Calculated properties

1. Y4AgAl3, (110) film, about 10 Å thick, with Cd for the outermost Al: PBEsol E$_{vac}$ − E$_{F}$ 3.6 eV
2. GaAl5 [P-6m2], (11-20) surface, 8.5 Å film: HISS+SOC E$_{vac}$ − E$_{F}$ 4.1 eV
3. Rh2AsBi [P21/c], (100) surface, 7.6 Å film: r2SCAN+SOC E$_{vac}$ − E$_{F}$ 4.4 eV
4. HfTi$_{4}$N$_{4}$ [I4/m, tetragonal], (001)-oriented surface, film 8.4 angstroms in thickness: HSE06 E$_{vac}$ − E$_{F}$ 2.6 eV
5. Mg4CuIn [C2/c], (100) surface, 7.6 Å film: WC E$_{vac}$ − E$_{F}$ 3.1 eV
6. bcc Na, (111)-oriented surface, film 4.8 angstroms in thickness: mBEEF (remark: doubtful: the k-mesh, or the interpolation on it, may be too coarse) E$_{vac}$ − E$_{F}$ 2.8 eV [lab value: Na (Im-3m): work function 2.75 eV]
7. NiAuSnSb, (11$\bar{2}$0)-oriented slab, roughly 10 angstroms thick, using the ordered phase's crystallographic axes, outermost tin atoms replaced by indium: rev-vdW-DF2 E$_{vac}$ − E$_{F}$ 4.7 eV
8. ordered Hf$_{0.5}$Ti$_{0.5}$Si$_{2}$ [F222, orthorhombic], (110)-oriented surface, film 4.2 angstroms in thickness: LDA E$_{vac}$ − E$_{F}$ 3.9 eV
9. LaGa$_{4}$Al [Cmcm, orthorhombic], (110)-oriented surface, film 4.3 angstroms in thickness: r2SCAN+SOC E$_{vac}$ − E$_{F}$ 3.3 eV
10. Sc$_{6}$Ga$_{2}$N [Fm$\bar{3}$m, cubic], (111)-oriented surface, film 5.0 angstroms in thickness: PBEsol E$_{vac}$ − E$_{F}$ 3.9 eV
11. CaLaNiCu [Amm2], (010) surface, 7.9 Å film: PBEsol E$_{vac}$ − E$_{F}$ 3.1 eV
12. Co3NiAl3 [R3m], (11-20) surface, 5.3 Å film: r2SCAN (remark: doubtful) E$_{vac}$ − E$_{F}$ 4.2 eV